Formula & Space group & Case & Method & Remark & Result & expt. \\
\hline
Cs$_2$FI & P4/mbm, No. 127 & - & r2SCAN meta-GGA & - & hole effective mass (harmonic mean over directions) 0.783 m_0 & - \\
ZnAl$_2$SiO$_6$ & P$\bar{3}$m1, No. 164 & Nb dopant on a Si site (NbSi), 1 of 4 replaced & DFT-LDA & doubtful: the moment doesn't fit the electron count, so bands are partly filled on this k-mesh & total magnetic moment per cell 1.193 μ_B; highest spin magnetic moment among all atomic sites 0.910 μ_B & - \\
Sr2CuO3 & Immm & (100) surface, 5.3 Å film & BLYP & - & DOS within ~0.2 eV of E$_F$ 0.277 states/eV per atom & - \\
Co2NiAg & P3m1 & - & EAM (force field) & - & Hill-averaged shear modulus G$_H$ 48.63 GPa; Hill-averaged Young's modulus 130.9 GPa; elastic constant C$_{11}$ 212.3 GPa; elastic constant C$_{12}$ 122.4 GPa; elastic constant C$_{13}$ 92.70 GPa; elastic constant C$_{33}$ 235.0 GPa & - \\
PbCd$_5$Se$_2$S$_3$Te & Cm, No. 8 & - & DFT (PBEsol) & - & mean atomic volume 28.8 Å3/atom & - \\
L10 PtFe & - & - & MACE-MPA-0 (machine-learned potential) & - & formation energy per atom -0.23 eV per atom & formation enthalpy -45.9 kJ/mol (give or take 0.02) \\
ordered Mg$_{0.75}$Cd$_{0.25}$ & - & (111)-cut slab, approximately 8 Å thick, with Ag on the outermost Cd sites & DFT (PBEsol) & - & calculated bandgap 0.00 eV & - \\
cotunnite-type CaH$_2$ & - & (010) facet, film thickness 5.3 Å & PBE0@PBE & - & calculated minimum direct band gap 4.829 eV & - \\